First-principles data

InGaAlAs3 (space group Cc)
functional: HSE06 hybrid DFT
V/N: 24.6 Å3/atom

TiTa3 (space group C2/m)
functional: DFT (PBEsol)
lattice parameter a: 5.666 Å
length of lattice vector b: 9.180 Å
cell parameter along the c axis: 3.270 Å
volumetric mass density: 14.13 g/cm³
nearest-neighbor distance averaged over all atoms: 2.807 Å
mean bond length at the Ta site for 8-fold coordination: 2.822 Å

FeV₂NbTi₂ (space group C2/m, No. 12), -4.5% biaxial strain in the (100) plane
functional: PET-OMat-S (machine-learned potential)
lowest Γ-point phonon frequency excluding acoustic modes (imaginary reported as negative): 109.8 1/cm

Pb7CdTe8 (space group Pmmm)
functional: HSE06 hybrid DFT
calculated smallest valence-to-conduction band gap at the same k-point: 1.108 eV

ZnAgAsO₄ (space group I4̄, No. 82)
functional: MACE-MPA-0 (machine-learned potential)
elastic stiffness c44: 25.23 GPa
VRH Poisson's ratio: 0.324
aggregate compressional wave velocity V_P: 4.049 km s⁻¹
aggregate shear-wave velocity V_S: 2.064 km s⁻¹
θ_D from elastic constants: 275.2 K

Pb₄GeTe₅ (space group Immm, No. 71)
functional: DFT (PBEsol)
remark: doubtful
m_h* (harmonic average over directions): 0.151 m0

Ag2SnS2Se (space group Cmc21)
functional: PET-OMat-S (machine-learned potential)
Hill-averaged shear modulus G_H: 13.04 GPa
E_VRH: 35.70 GPa
VRH Poisson's ratio: 0.369
aggregate compressional wave velocity V_P: 3.525 km s⁻¹
aggregate shear-wave velocity V_S: 1.608 km s⁻¹
θ_D from elastic constants: 181.7 K

Co3Pt (space group Pm-3m)
functional: WC
mean density of states in a window of roughly ±0.2 eV centred on E_F: 1.223 states/eV per atom
average electron speed at the Fermi level: 3.226 10⁵ m/s
spin polarization ratio near the Fermi energy: -68.94 %
largest on-site spin moment: 1.808 μ_B

L12 InPt₃
functional: LDA (VWN)+SOC
mean density of states in a window of roughly ±0.2 eV centred on E_F: 0.728 states/eV per atom
average electron speed at the Fermi level: 3.375 10⁵ m/s

AlRhSr₂ (space group R3m, No. 160)
functional: r2SCAN meta-GGA
V/N: 33.2 Å3/atom

InCuIrZr (space group F4̄3m, No. 216)
functional: HSE03
elastic stiffness c44: 73.53 GPa
VRH Poisson's ratio: 0.369
aggregate compressional wave velocity V_P: 4.460 km s⁻¹
aggregate shear-wave velocity V_S: 2.030 km s⁻¹
θ_D from elastic constants: 265.2 K

ZnRuCa₂O₆ (space group I4/m, No. 87)
functional: r2SCAN meta-GGA
remark: without LO-TO splitting
maximum zone-center phonon frequency (no LO-TO splitting): 751 1/cm

D019 Co₃W, +1.5% biaxial strain in the (10-10) plane
functional: CHGNet 0.3.0 (machine-learned potential)
remark: without LO-TO splitting
maximum zone-center phonon frequency (no LO-TO splitting): 189 1/cm

AlInCu₂Se₃S (space group P1, No. 1)
functional: HISS
calculated smallest valence-to-conduction band gap at the same k-point: 2.227 eV

YLaRb₂Te₄ (space group P2/m, No. 10)
functional: DFT (PBEsol)
mean electronic dielectric constant ε_∞: 6.535
n_avg (long-wavelength limit, mean over directions): 2.556

ZnNa₄As₂ (space group R3̄m, No. 166), -2.4% biaxial strain in the (0001) plane
functional: r2SCAN meta-GGA
remark: without LO-TO splitting
maximum zone-center phonon frequency (no LO-TO splitting): 337 1/cm

Sc₂Se₂Te (space group Immm, No. 71)
functional: PET-OMAD-S (machine-learned potential)
E_form: -1.53 eV atom⁻¹

NbAg₃SeTe₃ (space group R3m, No. 160)
functional: PET-OMat-S (machine-learned potential)
V/N: 27.2 Å3/atom

Zr₂Lu₂S₇ (space group Fd3̄m, No. 227)
functional: DFT (PBEsol)
remark: doubtful: the gap is so narrow that the bands may be inverted
electron effective mass m*: 0.26 m0

Ga₂O₃ (space group Pbcn, No. 60), +2% biaxial strain in the (100) plane
functional: r²SCAN+D3(BJ)-ATM
calculated smallest valence-to-conduction band gap at the same k-point: 3.030 eV
experimental value: unstrained Ga2O3 (β, C2/m): smallest direct gap = 4.9 eV (ARPES)

Ga₂InSbAs₂ (space group Cm, No. 8)
functional: DFT (PBEsol)
lowest Γ-point phonon frequency excluding acoustic modes (imaginary reported as negative): 53.35 1/cm
average lattice thermal conductivity at 300 K: 14.62 W/mK
average lattice thermal conductivity of the isotopically pure crystal at 300 K: 14.74 W/mK

ThSe₂Cl₂ (space group C2/m, No. 12)
functional: rVV10
V/N: 29.6 Å3/atom

Ba2MgSe3 (space group Immm)
functional: TASK
electron effective mass m*: 0.43 m0

half-Heusler SnAuMg (space group F4̄3m, No. 216)
functional: r²SCAN+SOC
V/N: 22.1 Å3/atom
experimental value: volume = 21.95 Å³/atom (diffraction)